Computed values

r2SCAN meta-GGA run on Fe₇Co in No. 166, (011̄2) surface plane finished: E_surf = 2.8 J m⁻²
HSE06+D3 run on PbBi₂Se₄ in No. 166 finished: theoretical minimum direct band gap = 0.70 eV, calculated density = 8.12 g/cm^3, decomposition energy (negative if stable) = 1 meV atom⁻¹; vs measured: band gap = 0.32 eV
r2SCAN+rVV10 run on LiBa₂Ir in No. 160 finished: calculated density = 5.68 g/cm^3, decomposition energy (negative if stable) = 81 meV atom⁻¹, cohesive energy = 3.53 eV per atom, total density of states (TDOS) at EF = 0.39 per eV per atom
r2SCAN meta-GGA run on YAl₃Ge₃ in No. 186 finished: theoretical band gap = 0.0 eV
r2SCAN meta-GGA run on Sr₄Ag₃Mn₂O₄S₄ in No. 72 finished: calculated density = 5.40 g/cm^3, decomposition energy (negative if stable) = 42 meV atom⁻¹, cohesive energy = 4.55 eV per atom, total density of states (TDOS) at EF = 0.04 per eV per atom
r2SCAN meta-GGA run on ordered Cd₀.₈Zn₀.₂S in No. 160 finished: phononic thermal conductivity κph parallel to the crystallographic a axis at 300 K from the BTE at the r2SCAN level = 7.93 W/(m K), component of the lattice thermal conductivity tensor along b at 300 K (DFT-r2SCAN, BTE) = 7.93 W/(m K), c-axis lattice thermal conductivity at 300 K from the Boltzmann transport equation with r2SCAN = 6.90 W/(m K), Λ50 at 300 K (phonon BTE, r2SCAN) = 112.5 nm, κL (avg., isotopically pure, 300 K, r2SCAN-BTE) = 7.84 W/(m K), Γ_4ph/Γ_total of heat-carrying phonons at 300 K (r2SCAN, BTE) = 27.0 %
r2SCAN meta-GGA run on Sc3AgO in Imma finished: calculated density = 5.08 g/cm^3, decomposition energy (negative if stable) = -72 meV atom⁻¹, cohesive energy = 5.03 eV per atom, total density of states (TDOS) at EF = 0.26 per eV per atom
r2SCAN+rVV10 run on InSCl in No. 14 finished: atomic volume = 24 Å3/atom
r2SCAN+D4 run on SbAs3Te6 in Cm, (201) surface finished: E_surf = 0.2 J m⁻²
HSE06 hybrid DFT run on gallium tantalate in No. 12 finished: theoretical band gap = 5.8 eV; vs measured: GaTaO4 (P2/c): band gap = 4.61 eV (powder, diffuse reflectance)
r2SCAN meta-GGA run on CaY₄Si₃O₁₃ in No. 173 finished: atomic volume = 12 Å3/atom
r2SCAN+U, for one domain at 0 K run on GaMoO4 in I41md finished: absolute value of the piezoelectric charge constant d33 along the c axis = 7.4 pC/N
HSE06 hybrid DFT run on Ag₂CdSiSe₂S₂ in No. 5 finished: theoretical band gap = 1.7 eV
r2SCAN meta-GGA run on Ca₂VO₄ in No. 139 (remark: the magnetic order is undecided) finished: net spin moment = 0.1 μB/atom
strained cells' stresses (r2SCAN+rVV10) run on Tl₂HfTe₃ in No. 11 finished: longitudinal elastic constant supplied to AMSET = 53 GPa
GGA-PBEsol run on CdAlBiTe in R3m, (01-18) surface finished: E_surf = 0.4 J m⁻²
r2SCAN meta-GGA run on Cs10Mo6N15 in R-3c finished: atomic volume = 23 Å3/atom
Boltzmann equation in the hybrid HSE06 run on ordered Ta₁.₅Nb₀.₅S₃ in No. 182 finished: off-diagonal share of the lattice thermal conductivity at 300 K in an HSE06 BTE calculation = 0.36 %, mean relative phonon linewidth at 300 K (BTE, HSE06) = 0.25 %
r2SCAN meta-GGA run on DyAuIn in No. 189 (remark: 4f moments left out) finished: net spin moment = 0.0 μB/atom
r2SCAN meta-GGA run on Y4Ga2O in I4/mmm, (112) surface finished: vacuum work function = 3.8 eV
r2SCAN meta-GGA run on Zr3NbCo8 in R3m finished: net spin moment = 0.8 μB/atom
r2SCAN meta-GGA run on Ca4GeO6 in R-3c, (10-10) surface finished: E_surf = 1.2 J m⁻²
rev-vdW-DF2 run on KRuAs in No. 129 finished: atomic volume = 23 Å3/atom
r2SCAN meta-GGA run on Sc3AlSi2 in Cmcm finished: formation energy per atom = -0.7 eV per atom